Q: What does HSEsol give for intermetallic CaAgBi [No. 186] (remark: doubtful: the gap is so narrow that the bands may be crossed or inverted)?
A: The calculated smallest direct gap is 0.148 eV.

Q: What does PBEsol give for the (100) surface of Lu2TlF7 [Cmmm] (6.9 Å film)?
A: The calculated smallest direct gap is 5.390 eV.

Task: estimate the rev-vdW-DF2 result for the (10-11) surface of WN2 [P6422] (15.8 Å film).
Answer: calculated smallest direct gap 0.213 eV

Task: estimate the LDA result for a (010)-oriented surface of scandium silver fluoride ScAgF4 [No. 14] (10.3 Å film).
Answer: calculated smallest direct gap 2.471 eV

Task: estimate the r2SCAN result for Cs2PtF4Cl2 [No. 139].
Answer: calculated smallest direct gap 2.286 eV

Task: estimate the LAK result for the (0001) surface of Mg3Bi2 [R-3c] (17.2 Å film).
Answer: calculated smallest direct gap 0.534 eV

Q: What does r2SCAN+rVV10 give for a (001)-oriented surface of tin sesquiselenide [No. 62] (14.3 Å film)?
A: The calculated smallest direct gap is 0.723 eV.

Task: estimate the HSE06 result for a (100)-oriented surface of Ba2HfS2Se2 [No. 139] (4.9 Å film).
Answer: calculated smallest direct gap 2.739 eV

Task: estimate the HSE06 result for the (11-20) surface of InBiSe2 [R3m] (4.2 Å film).
Answer: calculated smallest direct gap 2.328 eV

Task: estimate the HSE06+D3 result for a freestanding sheet of LuH2Br [No. 166] (1 layer).
Answer: calculated smallest direct gap 2.808 eV

Q: What does r2SCAN+D3(BJ) give for a freestanding sheet of magnesium tin oxide MgSn2O3 [No. 25] (1 layer)?
A: The calculated smallest direct gap is 3.022 eV.

Task: estimate the rev-vdW-DF2 result for BaSiSe3 [No. 12].
Answer: calculated smallest direct gap 2.376 eV

Q: What does HSE06 give for a (10-10)-oriented surface of Na3Sr3Sb2Bi [No. 189] (7.1 Å film)?
A: The calculated smallest direct gap is 0.662 eV.

Q: What does sX-LDA give for a (001)-oriented surface of barium calcium sulfide Ba2CaS3 [No. 71] (13.0 Å film)?
A: The calculated smallest direct gap is 2.630 eV.

Task: estimate the LAK result for the potassium sodium vanadium selenide KNa2VSe4 [No. 121].
Answer: calculated smallest direct gap 1.357 eV

Q: What does HSE12 give for a (010) film of Rb2NiS2 (about 11 Å thick (on the ordered crystal's own axes), with O for the outermost S)?
A: The calculated smallest direct gap is 1.254 eV.

Task: estimate the HSE06 result for a (010)-oriented surface of ordered ZnS0.2Se0.4Te0.4 [No. 8] (4.1 Å film).
Answer: calculated smallest direct gap 3.417 eV

In the lab, bulk Si (BC8, Ia-3) shows a band gap of 0.03 eV (direct).
Task: estimate the HSE06 result for the (110) surface of Si [Ia-3] (9.3 Å film, hydrogen-capped).
Answer: calculated smallest direct gap 0.986 eV

Q: What does HSE06 give for a (0001)-oriented surface of bismuth arsenide BiAs3 [No. 166] (3.7 Å film)?
A: The calculated smallest direct gap is 1.416 eV.

Task: estimate the HSE06 result for the (100) surface of SrMgSi [Pnma] (15.5 Å film).
Answer: calculated smallest direct gap 0.294 eV

Q: What does BEEF-vdW give for a (100)-oriented surface of strontium tin telluride SrSn2Te3 [No. 71] (9.1 Å film)?
A: The calculated smallest direct gap is 1.050 eV.

Task: estimate the PBEsol result for a (11-20)-oriented surface of ordered Mg0.5Cd0.5S0.75Te0.25 [No. 160] (4.2 Å film).
Answer: calculated smallest direct gap 2.438 eV

Task: estimate the HSE06 result for a slab model of the (001) surface of calcium platinum hydride CaPtH4 (about 10 Å thick (on the ordered crystal's own axes)).
Answer: calculated smallest direct gap 2.467 eV

Q: What does HISS+SOC give for a (10-10)-oriented surface of cesium beryllium phosphide Cs4BeP2 [No. 166] (8.6 Å film)?
A: The calculated smallest direct gap is 0.712 eV.

Task: estimate the mBEEF result for a (001)-oriented surface of tin germanide SnGe2 [No. 141] (18.0 Å film, hydrogen-capped).
Answer: calculated smallest direct gap 0.198 eV

Q: What does HISS give for the (010) surface of Y2ScIn3Se6 [C2/m] (18.0 Å film)?
A: The calculated smallest direct gap is 1.691 eV.

Q: What does HSE06 give for the beryllium cadmium tin arsenide BeCdSn2As4 [No. 82]?
A: The calculated smallest direct gap is 0.798 eV.

Q: What does HSE06 give for ordered In0.8Al0.2P0.4As0.6 [No. 8]?
A: The calculated smallest direct gap is 1.099 eV.

Task: estimate the HSE06 result for the (001) surface of Ba3SnCl2 [Immm] (13.7 Å film).
Answer: calculated smallest direct gap 0.485 eV

Task: estimate the LDA result for Ba2YO3F [P4/nmm].
Answer: calculated smallest direct gap 3.319 eV

Experimentally, WMoS2Se2 (alloy, P63/mmc) has an optical gap of 1.74 eV (nanostructure, UV-Vis absorbance).
Q: What does HSE06+D3 give for a sheet of WMoS2Se2 [P2/m] (2 layers)?
A: The calculated smallest direct gap is 2.132 eV.

Q: What does HSE06 give for a (110)-oriented surface of yttrium scandium nitride YScN2 [No. 141] (9.9 Å film)?
A: The calculated smallest direct gap is 1.854 eV.